tetragonal Hf2Pd3Ag (P4mm, #99), uniaxially strained by -0.5% along [001] by DFT (PBEsol) -> cell volume per atom 16.8 Å3/atom
orthorhombic SrAg2AlGe (Imm2, #44) by DFT (PBEsol) -> near-Fermi-level density of states (DOS, window half-width ≈ 0.2 eV) 0.406 states/eV per atom, Hill shear modulus 27.45 GPa, E_VRH 72.80 GPa, Voigt-Reuss-Hill Poisson ratio ν_VRH 0.326, longitudinal sound velocity vl (polycrystalline) 4.092 km s⁻¹, speed of sound (shear waves, polycrystal) 2.079 km s⁻¹
cubic TaRhNi4 (F-43m, #216) by DFT (PBEsol) -> lowest ω_opt(Γ) (< 0 if imaginary) 113.7 1/cm
monoclinic ordered Na1.75Li0.25S (Pm, #6) by r2SCAN meta-GGA -> CBM effective mass 0.29 m_e
tetragonal Rb2MnSnS4 (I-42m, #121) by SevenNet-l3i5 (machine-learned potential) -> cell volume per atom 28.2 Å3/atom
LiSr4B3N6 (Im-3m) by r2SCAN+SOC -> calculated lowest direct band-gap energy E_dir 3.484 eV
trigonal ZnO (P3m1, #156), under biaxial strain of -1.2% in the (0001) plane by HSE06 hybrid DFT -> a 3.199 Å, c-axis lattice parameter 13.28 Å, mass per unit volume 5.742 g/cm³, average distance from each atom to its closest neighbor 1.969 Å, smallest first-neighbour distance of zinc 1.968 Å, maximum distance from Zn to its first-shell neighbors 1.976 Å; vs measured: unstrained ZnO (phase not stated): density = 5606 kg/m³, or 5.606 g/cm³ (hexagonal)
monoclinic ZnB2O4 (C2/c, #15) by DFT-LDA (remark: doubtful: it includes the strain energy of another functional's geometry) -> formation energy from the elements -2.39 eV atom⁻¹
tetragonal BeZnGe2As4 (I-42m, #121) by HISS -> calculated energy band gap 0.75 eV
tetragonal CdS (P4_2/mnm, #136), -3.6% [110] uniaxial strain, lateral dimensions fixed by GW (G0W0 from HSE06) -> calculated lowest direct band-gap energy E_dir 2.599 eV; vs measured: unstrained CdS (P63mc): band gap = 2.4 eV (295 K)
tetragonal Au2AlBSe4 (I-4, #82) by DFT (PBEsol) -> lowest ω_opt(Γ) (< 0 if imaginary) -25.93 1/cm
orthorhombic In2Ga2N3As (Pmm2, #25), under biaxial strain of +3.6% in the (010) plane by DFT (PBEsol) (remark: without LO-TO splitting) -> highest-frequency Γ mode without LO–TO splitting 527 1/cm
tetragonal MoIr (P4/mmm, #123) by DFT (PBEsol) -> near-Fermi-level density of states (DOS, window half-width ≈ 0.2 eV) 0.525 states/eV per atom, average Fermi velocity 7.244 10⁵ m/s, isotropically averaged Drude plasma energy 7.590 eV, bare in-plane plasma frequency ωp,ab 7.826 eV, c-axis Drude plasma frequency 7.093 eV, direction-averaged resistivity scaling figure of merit (ρ0λ) 7.308 10⁻¹⁶ Ω m²
orthorhombic La2CuBiS5 (Ima2, #46) by PET-OMat-S (machine-learned potential) -> cell volume per atom 22.0 Å3/atom
monoclinic IrSnSe4 (C2/m, #12) by HSE06+D3(BJ) -> lowest ω_opt(Γ) (< 0 if imaginary) 71.06 1/cm
rhombohedral KAgF2 (R-3m, #166) by DFT-LDA (remark: doubtful: it relaxed to a cell whose proportions differ from the given one's by over 8%) -> formation energy from the elements -1.90 eV atom⁻¹
tetragonal ordered GaP0.25Sb0.75 (P-4m2, #115) by r2SCAN meta-GGA -> cell volume per atom 26.5 Å3/atom
Ti2W (I4/mmm), -3% biaxial strain in the (001) plane by PBEsol+DMFT -> largest local d moment surviving at long times in the paramagnet 0.211 μ_B, largest instantaneous d-shell magnetic moment 1.632 μ_B, quasiparticle mass renormalisation 1.158
KCaBr3 (Cmcm) by r2SCAN meta-GGA -> lowest ω_opt(Γ) (< 0 if imaginary) 40.95 1/cm
β-MoB, (100) in-plane biaxial strain of +3.6%, no out-of-plane cell relaxation by PBEsol+DMFT -> largest local d moment surviving at long times in the paramagnet 0.064 μ_B, largest instantaneous d-shell magnetic moment 1.732 μ_B, quasiparticle mass renormalisation 1.098
cubic Mg2GeSe4 (Fd-3m, #227), at 1.5 GPa by HSE06 hybrid DFT -> cell volume per atom 22.3 Å3/atom
cubic MnFePdGa (F-43m, #216) by PBEsol+SOC -> net spin moment 1.02 μB/atom
antiperovskite Co4N, under biaxial strain of +0.8% in the (001) plane by PBEsol+DMFT -> largest local d moment surviving at long times in the paramagnet 1.756 μ_B, largest instantaneous d-shell magnetic moment 1.932 μ_B
cubic Na6OSI2 (Fm-3m, #225) by r2SCAN meta-GGA -> cell volume per atom 24.3 Å3/atom
rhombohedral H4SnNCl3 (R3, #146), at 3 GPa by rVV10 (remark: without LO-TO splitting) -> highest-frequency Γ mode without LO–TO splitting 3297 1/cm
rhombohedral NaCeS2 (R-3m, #166) by r2SCAN meta-GGA -> cell volume per atom 24.9 Å3/atom
Au3NbSe4 (P-43m) by HSE06 hybrid DFT -> incompressibility 32 GPa
cubic Mg2GeO4 (Fd-3m, #227), at 6 GPa by rigid-ion Morse (force field) -> cell volume per atom 10.0 Å3/atom; vs measured: Mg2GeO4 (Fd-3m) at ambient pressure: volume = 10.01 Å³/atom (diffraction)
GaCl2I (C2/m), at 1.5 GPa by DFT-LDA -> cell volume per atom 27.7 Å3/atom
Ti2Ru2C3 (C2/m) by r2SCAN meta-GGA (remark: without LO-TO splitting) -> highest-frequency Γ mode without LO–TO splitting 708 1/cm
orthorhombic ScGaAl2N4 (Cmmm, #65), at 4 GPa by PET-OMat-S (machine-learned potential) -> cell volume per atom 9.5 Å3/atom
orthorhombic Mg3Y6Cu2Ni (Cmmm, #65) by vdW-DF3-opt1 -> cell volume per atom 23.2 Å3/atom